{"compound": "Mg4PdZn", "space_group": "C2/m", "system": "(100) surface, 10.0 Å film", "method": "PET-OMat-S (machine-learned potential)", "surface energy [J/m²]": 0.7}
{"compound": "Pt2GeSi", "space_group": "Pmc21", "system": "(110) surface, 9.3 Å film", "method": "revPBE", "density of states within about 0.2 eV of the Fermi level [states/eV per atom]": 0.279}
{"compound": "W3MoTe8", "space_group": "P-6m2", "method": "r2SCAN+rVV10", "lattice constant a [Å]": 3.540, "lattice constant c [Å]": 28.41}
{"compound": "Ba2Ge4Ni5(100) surface", "space_group": "#12", "system": "d_slab = 10.8 Å", "method": "r2SCAN", "remark": "doubtful", "density of states within about 0.2 eV of the Fermi level [states/eV per atom]": 0.471}
{"compound": "AsSiTa", "space_group": "#129", "system": "Hf at the Ta position, 1 out of 8", "method": "TPSS", "remark": "doubtful: it includes the strain energy of another functional's geometry", "substitution energy [eV]": -0.7}
{"compound": "ditantalum carbide (Ta2C)", "space_group": "#162", "method": "PBEsol", "density of states within about 0.4 eV of the Fermi level [states/eV per atom]": 0.381, "shear modulus (Hill average) [GPa]": 152.2, "Young's modulus (Hill average) [GPa]": 387.6, "elastic constant C11 [GPa]": 477.9, "elastic constant C12 [GPa]": 190.3, "elastic constant C13 [GPa]": 181.2}
{"compound": "AlHf4N3", "space_group": "#194", "system": "C at the N position (site 1 of 2), C doping level: 16.7%", "method": "PW91", "density of states within about 0.4 eV of the Fermi level [states/eV per atom]": 0.244}
{"compound": "AlB2-type LuB2", "space_group": "P6/mmm", "method": "r2SCAN", "density of states within about 0.2 eV of the Fermi level [states/eV per atom]": 0.262, "mean Fermi velocity [10⁵ m/s]": 7.240}
{"compound": "Co3FeNi3Pd2", "space_group": "#157", "method": "LDA", "remark": "doubtful: it includes the strain energy of another functional's geometry", "energy of mixing from FeCoNi and PdCoNi in the P3m1 structure [meV/atom]": -16.50}
{"compound": "galena (PbS)", "space_group": "Fm-3m", "system": "(110) surface, 12.5 Å film", "method": "r2SCAN+rVV10", "computed smallest direct gap [eV]": 1.309, "measured": "bulk PbS (rocksalt, Fm-3m): smallest direct gap = 0.41 eV (300 K)"}
{"compound": "LaSSbZn", "space_group": "#129", "system": "Sr at the La position, 1 out of 8", "method": "r2SCAN", "substitution energy [eV]": 1.4}
{"compound": "CHf2N", "space_group": "#123", "system": "B at the C position, B doping level: 25%", "method": "PBE", "density of states within about 0.4 eV of the Fermi level [states/eV per atom]": 0.226}
{"compound": "CoNiSi4Zr2", "space_group": "#6", "method": "PET-OMat-S (machine-learned potential)", "energy of formation [eV per atom]": -0.5}
{"compound": "CuS3Ta(001) surface", "space_group": "#62", "system": "d_slab = 11.7 Å", "method": "HSE06", "computed smallest direct gap [eV]": 1.210, "measured": "CuS3Ta (Pnma): optical gap = 1.0 eV (roughly, at an unstated temperature, by diffuse reflectance, on a powder)"}
{"compound": "Hf2N5TiWZr", "space_group": "#44", "method": "PBEsol", "remark": "doubtful: the cell and its end members may not have kept one structure", "energy of mixing from Hf2ZrTi2N5 and Hf2ZrW2N5 in the Imm2 structure [meV/atom]": 8.728}
{"compound": "Cs2FH(11-20) surface", "space_group": "#166", "system": "d_slab = 4.4 Å", "method": "PBE", "ionization potential [eV]": 3.1}